At the PBE level, Ti2V8MnBi5 in I422 shows a largest spin moment on one atom of 1.170 μB.
According to LDA, TaTiPb2O6 in P4/mmm, tetragonal (remark: doubtful) has a largest spin moment on one atom of 0.001 μB.
According to PBE+U, CdCrF5 in C2/c has a largest spin moment on one atom of 2.900 μB.
At the PBEsol level, Co2Sr3O5Cl2 in I4/mmm, tetragonal (remark: doubtful) shows a largest spin moment on one atom of 1.234 μB.
According to PBE, MnLi6Cl8 in Fm-3m, cubic has a largest spin moment on one atom of 4.330 μB.
When unstrained MnO (AF rB1 (rhombohedrally distorted B1), R-3m) is measured, the ordered moment is 4.45 μB (for Mn). According to PBEsol+U, MnO in R-3m (-3% biaxial strain in the (0001) plane) has a largest spin moment on one atom of 4.497 μB.
In experiments on unstrained MnPS3 (C2/m), the ordered moment is 4.43 μB (for Mn, by neutron diffraction). According to rev-vdW-DF2, manganese thiophosphate in C2/m, monoclinic (+2% biaxial strain in (001), no Poisson relaxation) has a largest spin moment on one atom of 4.195 μB, an energy relative to the unstrained cell of 6.080 meV/atom and a mean in-plane stress, positive in tension of 2.501 GPa.
According to PBE+U, BaFeV2O7 in Pmn21 has a largest spin moment on one atom of 4.140 μB.
At the r²SCAN level, CoMn4Li7O12 in C2, monoclinic (remark: not the ground state) shows a largest spin moment on one atom of 3.654 μB.
At the LDA level, MnCs2Se2 in Ibam, orthorhombic (keeping the Cs2MnTe2 lattice) shows a largest spin moment on one atom of 4.547 μB.
At the PBE0 level, CrNaP2S7 in C2, monoclinic (biaxial ε_∥ = -1.2%, (001) plane) shows a largest spin moment on one atom of 2.985 μB.
According to PBE+rVV10L+U, CdMnTe2 in Cmmm (+1% biaxial strain in the (100) plane) has a largest spin moment on one atom of 4.530 μB.
According to r2SCAN+rVV10, VSnS4 in P3m1 has a largest spin moment on one atom of 1.276 μB.
At the PBE level, TiBrCl in P4/nmm, tetragonal shows a largest spin moment on one atom of 1.636 μB.
As measured, ScCrO3 (Pnma) has an ordered moment of 2.7 μB (for Cr, at 1.5 K, by neutron diffraction, on a powder). According to PBEsol, ScCrO3 in P4mm (at 6 GPa) has a largest spin moment on one atom of 2.564 μB.
Experiment gives unstrained FeTaO4 (P42/mnm) an ordered moment of 2.96 μB (for Fe, 77 K). At the AM05 level, iron orthotantalate in P2_1/c, monoclinic (uniaxially strained by +2.4% along [100]) shows a largest spin moment on one atom of 3.848 μB.
At the HSE06 level, indite (iron diindium tetrasulfide) (uniaxially strained by +2.4% along [001]) shows a largest spin moment on one atom of 3.367 μB.
At the r²SCAN level, Ag2NiPd in Pmmm, orthorhombic (biaxial ε_∥ = +0.8%, (010) plane) shows a largest spin moment on one atom of 0.845 μB.
According to PBE+U, MnCsSe2O8 in C2, monoclinic has a largest spin moment on one atom of 3.940 μB.
According to LDA, monoclinic MnSb2S4 (biaxial ε_∥ = +0.75%, (001) plane) has a largest spin moment on one atom of 4.151 μB.
Measurements on CrPdO2 (R-3m) find an ordered moment of 2.2 μB (for Cr, at 2 K, by neutron diffraction, on a single crystal). At the PBE level, CrPdO2 in C2/m, monoclinic (+3% strain along [010], no Poisson relaxation) shows a largest spin moment on one atom of 2.659 μB, an energy relative to the unstrained cell of 7.590 meV/atom and a uniaxial stress, positive in tension of 7.301 GPa.
At the PBE+U level, GaMnMg2O5 in Ima2, orthorhombic shows a largest spin moment on one atom of 3.850 μB.
At the r²SCAN level, VTiO4 in P2_1/c, monoclinic (biaxial ε_∥ = +1%, (001) plane) shows a largest spin moment on one atom of 0.986 μB.
According to PBE, Zr2MnP2 in P63/mmc has a largest spin moment on one atom of 0.920 μB.
At the PBE+U level, V4Ca3NaO12 in R-3, rhombohedral shows a largest spin moment on one atom of 1.000 μB.
At the r²SCAN level, MnCu2Hf2F14 in P1 shows a largest spin moment on one atom of 4.540 μB.
At the PBE+U level, VRbAs2O8 in R-3, rhombohedral shows a largest spin moment on one atom of 0.000 μB.
According to PBE+U, Cs3MnNi2F9 in P63/mmc has a largest spin moment on one atom of 4.670 μB.
As measured, unstrained MnF2 (rutile, P42/mnm) has an ordered moment of 5 μB (for Mn). According to PBEsol, rutile manganous fluoride in P4_2/mnm, tetragonal (biaxial ε_∥ = +2.4%, (001) plane) (remark: not the ground state) has a largest spin moment on one atom of 4.480 μB, an energy relative to the unstrained cell of 4.744 meV/atom and a mean in-plane stress, positive in tension of 2.537 GPa.
According to r²SCAN, cubic VSrO3 in Pm-3m, cubic (external pressure of 12 GPa) (remark: doubtful) has a largest spin moment on one atom of 0.948 μB.
At the PBEsol level, Rb4CrPtF12 in R-3m shows a largest spin moment on one atom of 2.047 μB.
At the PBEsol level, Ag2MnSnS4 in I-42m (-2% biaxial strain in the (001) plane) shows a largest spin moment on one atom of 4.061 μB, an energy relative to the unstrained cell of 2.930 meV/atom and a mean in-plane stress, positive in tension of -1.010 GPa.